DFT results

vdW-DF2 gives trigonal ordered Sc<sub>0.25</sub>Al<sub>0.75</sub>N in No. 156 (-0.5% biaxial strain in the (0001) plane) a strain energy E<sub>s</sub> of 0.705 meV per atom and an average in-plane stress (tensile positive) of -1.781 GPa. r2SCAN gives tetragonal Ag<sub>2</sub>Au in No. 139 (+2% biaxial strain in the (001) plane) a strain along the (001) plane normal of -3.265 %. PET-OMat-S (machine-learned potential) gives trigonal ordered In<sub>0.5</sub>Ga<sub>0.5</sub>As<sub>0.75</sub>Sb<sub>0.25</sub> in No. 156 (-1% biaxial strain in the (0001) plane) a strain energy E<sub>s</sub> of 1.659 meV per atom and an average in-plane stress (tensile positive) of -0.937 GPa. r2SCAN predicts that tetragonal NiAl<sub>4</sub>Ge in No. 123 has a min. optical phonon freq. at Γ (imag. as negative) of 131.2 cm⁻¹. PET-OMat-S (machine-learned potential) gives orthorhombic V<sub>2</sub>W<sub>2</sub>C<sub>3</sub> in No. 44 a min. optical phonon freq. at Γ (imag. as negative) of 75.07 cm⁻¹. HSEsol predicts that MnCuPtAu in Pmmm (on the lattice of MnIrPtAu) has a DOS within ~0.4 eV of E<sub>F</sub> of 0.205 states/eV per atom and a max. atomic spin moment m<sub>s</sub> of 4.454 Bohr magnetons. r2SCAN predicts that Zr2AlN in R-3m has a formation energy from the elements of -1.18 eV atom⁻¹. HSE06+D3(BJ) predicts that Ga4BiSb3 in I4mm (remark: without LO-TO splitting) has a highest Γ-point phonon frequency of 199 cm⁻¹. r2SCAN predicts that Y2ZnIn in Fm-3m (+1.5% biaxial strain in the (110) plane) has a volume per atom of 25.2 Å3/atom. PET-OMAD-S (machine-learned potential) predicts that tetragonal Pt<sub>2</sub>AgGa in No. 123 has a formation energy from the elements of -0.40 eV atom⁻¹. PBEsol gives tetragonal Li<sub>5</sub>PS in No. 123 an effective mass of electrons of 0.51 m_0. r2SCAN predicts that hexagonal La<sub>2</sub>O<sub>3</sub> in No. 164 has a volume per atom of 16.4 Å3/atom. Experiment gives La2O3 (Ia-3) a volume of 18.62 Å³/atom (diffraction). SevenNet-0 (machine-learned potential) gives tetragonal ordered Ta<sub>0.5</sub>Nb<sub>0.5</sub>W<sub>0.5</sub>Mo<sub>0.5</sub> in No. 99 a Voigt–Reuss–Hill shear modulus of 38.32 GPa, a polycrystalline Young's modulus (Hill) of 109.1 GPa, a C11 of 296.1 GPa, a C12 of 211.3 GPa, a C13 of 207.2 GPa and a C33 of 297.6 GPa. Experiment gives Ta0.5Nb0.5W0.5Mo0.5 (Im-3m) a Young's modulus of 220 GPa. rMS-RPBEl predicts that TaTiN2 in P-62m has a computed band gap of 0.00 eV. r2SCAN predicts that orthorhombic ordered W<sub>0.5</sub>Mo<sub>0.5</sub>O<sub>2</sub> in No. 65 (-0.75% uniaxial strain along [001]) has a lattice parameter a of 6.983 Å, a b lattice parameter of 7.013 Å, a cell length c of 2.675 Å, a mass density of 8.716 g/cc, a ⟨d<sub>NN</sub>⟩ of 1.963 Å and a minimum first-shell distance around O of 1.941 Å. r2SCAN predicts that tetragonal La<sub>2</sub>GeMoO<sub>8</sub> in No. 82 has a computed band gap of 2.85 eV.